First-principles data

Ba4SbAs in Cmcm, orthorhombic was studied in HSE06, where its polycrystalline longitudinal sound velocity equals 2.995 km/s, its transverse elastic wave velocity in the polycrystal equals 1.732 km/s and its θD from elastic constants equals 165.7 K.
Within PBEsol, GaAlBSbP2 in C2, monoclinic is found to have a polycrystalline longitudinal sound velocity of 6.039 km/s, a transverse elastic wave velocity in the polycrystal of 3.437 km/s and a θD from elastic constants of 423.7 K.
V3Cu in Pm-3n, cubic was studied in LDA (remark: doubtful), where its polycrystalline longitudinal sound velocity equals 6.663 km/s, its transverse elastic wave velocity in the polycrystal equals 3.426 km/s and its θD from elastic constants equals 495.9 K.
NbOsP in F-43m, cubic was studied in MACE-MPA-0 (machine-learned potential), where its polycrystalline longitudinal sound velocity equals 5.130 km/s, its transverse elastic wave velocity in the polycrystal equals 1.682 km/s and its θD from elastic constants equals 220.2 K.
Within PBEsol, Sr3CaSn2O8 in Pm, monoclinic is found to have a polycrystalline longitudinal sound velocity of 5.842 km/s, a transverse elastic wave velocity in the polycrystal of 3.173 km/s and a θD from elastic constants of 435.0 K.
Within PBEsol, SrMg6InGa in P4mm, tetragonal is found to have a polycrystalline longitudinal sound velocity of 4.661 km/s, a transverse elastic wave velocity in the polycrystal of 2.662 km/s and a θD from elastic constants of 304.2 K.
Within PBEsol, Y4ZrSc3P4 in C2/m, monoclinic is found to have a polycrystalline longitudinal sound velocity of 6.058 km/s, a transverse elastic wave velocity in the polycrystal of 3.592 km/s and a θD from elastic constants of 435.8 K.
BaSrFe2Rh2P4 in C222, orthorhombic was studied in PBEsol, where its polycrystalline longitudinal sound velocity equals 5.297 km/s, its transverse elastic wave velocity in the polycrystal equals 3.028 km/s and its θD from elastic constants equals 384.4 K.
Co3Ag2Ni in C2/m, monoclinic was studied in PBEsol, where its polycrystalline longitudinal sound velocity equals 5.198 km/s, its transverse elastic wave velocity in the polycrystal equals 2.632 km/s and its θD from elastic constants equals 377.6 K.
Zn8Te7S in P3m1, trigonal was studied in PBEsol, where its polycrystalline longitudinal sound velocity equals 3.886 km/s, its transverse elastic wave velocity in the polycrystal equals 2.085 km/s and its θD from elastic constants equals 231.9 K.
Within PBEsol, NaCl-type LiBr is found to have a polycrystalline longitudinal sound velocity of 3.868 km/s, a transverse elastic wave velocity in the polycrystal of 2.291 km/s and a θD from elastic constants of 279.3 K. In the lab, it shows a longitudinal speed of sound of 3.624 km/s (rock salt, 295 K, Hill average of single-crystal elastic constants, ultrasonic pulse), a transverse speed of sound of 2.07 km/s (at 298 K) and a Debye temperature of 267 K (NaCl type, 298 K, diffraction, X-ray Debye-Waller factors).
Within PBEsol, InAl4As4Sb in Imm2 is found to have a polycrystalline longitudinal sound velocity of 5.075 km/s, a transverse elastic wave velocity in the polycrystal of 2.821 km/s and a θD from elastic constants of 319.4 K.